Computed values

In the lab, TiNi (P21/m) shows a volume of 13.70 Å³/atom (diffraction).
Q: What does DFT (PBEsol) give for titanium nickelide in Immm?
A: The atomic volume is 13.4 Å³/atom.

Task: estimate the DFT (PBEsol) result for Sc3HfC2Sb2 (11-20) in P3m1 (6.7 Å film).
Answer: average DOS within approximately ±0.2 eV of the Fermi level 0.416 states/eV per atom

Q: What does r2SCAN meta-GGA give for HgZn4S3Se2 (100) in Imm2 (7.9 Å film)?
A: The E_vac − E_CBM is 4.07 eV.

Task: estimate the DFT-LDA result for a neutral vacancy on the Se sublattice in a sheet of Ga2TeSe (32-atom cell).
Answer: E_vac − E_CBM 4.77 eV